Computed values

Ni6PdAl (P4/mmm)
functional: r2SCAN
V/N: 11.4 Å^3/atom

C18H19BrO2 (P21)
functional: r2SCAN+rVV10
V/N: 8.9 Å^3/atom

Pd4Ti3 (R-3)
functional: r2SCAN
V/N: 15.5 Å^3/atom

Sn2Co (Cmce)
functional: r2SCAN
V/N: 18.8 Å^3/atom
experimental value: Sn2Co (I4/mcm): volume = 18.42 Å³/atom (diffraction)

Rb2YPaSe4 (P2/m)
functional: r2SCAN+rVV10
V/N: 30.6 Å^3/atom

NiCrO4·H2O (C2/c)
functional: r2SCAN+U
V/N: 10.5 Å^3/atom

Co2ScP2 (P4/nmm)
functional: r2SCAN
V/N: 12.8 Å^3/atom

BiPd3P (Pnma)
functional: r2SCAN
V/N: 17.5 Å^3/atom

Ti5Sb3P (P63/mcm)
functional: r2SCAN
V/N: 17.6 Å^3/atom

ZrSrO3 (R-3c)
functional: r2SCAN
V/N: 13.9 Å^3/atom
experimental value: ZrSrO3 (Pnma): volume = 13.79 Å³/atom (diffraction)

RbNa3Cu2P2 (Pm)
functional: r2SCAN
V/N: 22.1 Å^3/atom

Ni4Sb (Imma)
functional: r2SCAN
V/N: 12.3 Å^3/atom

Ag6MoBr12 (R-3)
functional: r2SCAN+rVV10
V/N: 26.7 Å^3/atom

AgNaK2Cl4 (Imma)
functional: r2SCAN+rVV10
V/N: 25.2 Å^3/atom

Pu3MnLi4Se8 (R-3m)
functional: r2SCAN
V/N: 23.1 Å^3/atom

RuU3Na4N8 (R-3m)
functional: r2SCAN
V/N: 13.8 Å^3/atom

Al2AuCu (Pmm2)
functional: r2SCAN
V/N: 14.9 Å^3/atom

FeCuCsF6 (P-1)
functional: r2SCAN+U
V/N: 15.6 Å^3/atom

Sr8CuAg2 (Cm)
functional: r2SCAN
V/N: 42.2 Å^3/atom

RaZn2Si2O7 (Cmcm)
functional: r2SCAN
V/N: 14.3 Å^3/atom

SnGa3Ag4Sr2 (P-4m2)
functional: r2SCAN
V/N: 22.7 Å^3/atom

RuSr2KO5 (Immm)
functional: r2SCAN
V/N: 15.1 Å^3/atom

GaNi2Zr2 (Immm)
functional: r2SCAN
V/N: 15.9 Å^3/atom

Sn3La7 (C2/m)
functional: r2SCAN
V/N: 32.4 Å^3/atom